At the DFT (PBE) level, ordered Cd0.4Zn0.6O (space group R3m, rhombohedral) (+1.5% biaxial strain parallel to (10-10)) shows a cell volume per atom of 14.3 Å3/atom. At the DFT (PBEsol) level, Y2PF3 (space group Cmmm, orthorhombic) (2 GPa) shows a cell volume per atom of 22.6 Å3/atom. According to DFT (PBEsol), NiCo3Si4 (space group R3, rhombohedral) has a cell volume per atom of 10.7 Å3/atom. Measurements on CoAuNa4O5 (P21/m) find a volume of 12.99 Å³/atom (diffraction). According to PBE+U, CoAuNa4O5 (space group Cmcm, orthorhombic) has a cell volume per atom of 13.5 Å3/atom. According to optB86b-vdW, Sn2CuCo (space group P-3m1, trigonal) (-0.8% biaxial strain parallel to (11-20)) has a cell volume per atom of 17.6 Å3/atom. According to rev-vdW-DF2, MoCrO6 (space group P2_1/m, monoclinic) has a cell volume per atom of 12.3 Å3/atom. According to DFT (PBE), Ti2PtCo (space group P4/mmm) has a cell volume per atom of 14.5 Å3/atom. At the PET-OMat-S+D3(BJ) (machine-learned potential) level, ordered Ga0.8Al0.2P0.4As0.6 (space group R3m, rhombohedral) (-2.25% biaxial strain parallel to (0001)) shows a cell volume per atom of 21.1 Å3/atom. At the PET-MAD-S 1.6 (machine-learned potential) level, Nb3HfSi3Ge (space group Pm, monoclinic) (uniaxial [010] strain of -0.5%) shows a cell volume per atom of 15.9 Å3/atom. According to DFT (r2SCAN), ordered Si0.5Ge0.5 (space group I-4m2, tetragonal) (uniaxial [110] strain of +1%) has a cell volume per atom of 21.6 Å3/atom. According to DFT (PBE), ordered LiGaSi0.5Ge1.5O6 (space group P1, triclinic) has a cell volume per atom of 11.3 Å3/atom. At the rev-vdW-DF2 level, ZnPbO2 (space group P4mm, tetragonal) (uniaxial [110] strain of +2.4%) shows a cell volume per atom of 16.4 Å3/atom.